DFT results

formula & space group & system & method & result & expt. \\
\hline
CsCl-type CoFe & - & - & PBE & volume 11.6 Å³/atom & volume = 11.66 Å³/atom (diffraction) \\
intermetallic Ag$_{3}$Cu$_{2}$In & P$\bar{6}$m2, #187 & substitutional Pd on the Ag site (next to 12 Ag), substituted fraction x = 1/12 & PET-OMAD-S (machine-learned potential) & substitution energy -0.17 eV & - \\